Calculated properties

Crystal & Symmetry & System & Method & Remark & Calculated band gap [eV] & lab value \\
\hline
trigonal Sc3C2F & P-3m1 & P3m1 order with 17% unlike pairs & DFT (r2SCAN) & - & 0.00 & - \\
LiZnP & F-43m & on the lattice of LiZnAs & DFT-PBEsol & - & 1.24 & unstrained LiZnP (F-43m): band gap 2.04 eV (optical measurement at room temperature) \\
orthorhombic GeSn3O8 & Pmmm & - & DFT-PBE & - & 0.00 & - \\
OsAl2 & I4/mmm & -0.8% biaxial strain in the (001) plane & HSE06+D3(BJ)+SOC & doubtful: the step to a band edge, which was taken from another method's bands, may not hold here & 1.15 & - \\
monoclinic Ge3Si5C4 & Pm & +1.6% biaxial strain in the (100) plane & DFT (LDA) & - & 0.00 & - \\
trigonal GeIn2Sb2Te7 & P3m1 & - & DFT (LDA) & - & 0.00 & - \\
trigonal disodium hexafluorotitanate (Na2TiF6) & P-3m1 & - & DFT-PBE & - & 4.84 & - \\
CuAu-I-type Ga2AsSb & - & - & rSCAN & - & 0.28 & GaAs0.5Sb0.5 (alloy, F-43m): band gap 0.81 eV \\